DFT results

| Formula | Space group | experiment | Method | Bulk modulus B$_{0}$ [GPa] |
|---|---|---|---|---|
| Ge2TeSe | R3m | Ge2TeSe (alloy, R3m): bulk modulus = 43 GPa (synchrotron powder XRD in a diamond anvil cell) | PET-OMat-S (machine-learned potential) | 32 |
| SnSi$_{2}$C$_{3}$ | No. 36 | - | SevenNet-l3i5 (machine-learned potential) | 175 |
| fluorite-type CoSi2 | Fm-3m | CoSi2 (Fm-3m): bulk modulus = 158 GPa (298 K, 660 A film on Si(100), from fitted C11 and C12, Brillouin scattering) | DFT (PBE) | 180 |
| gallium aluminum indium antimonide (GaAlIn3Sb5) | Cm | - | PET-OMAD-S (machine-learned potential) | 46 |
| BeZn5O6 | P31m | - | MACE-MPA-0 (machine-learned potential) | 135 |
| CsRbPdBrCl$_{5}$ | No. 44 | - | PET-OMAD-S+D3(BJ) (machine-learned potential) | 17 |
| Si$_{3}$Ge$_{5}$ | No. 215 | - | PET-MAD-S 1.6 (machine-learned potential) | 75 |
| Li4Zn4AsP3 | P-43m | - | r2SCAN meta-GGA | 68 |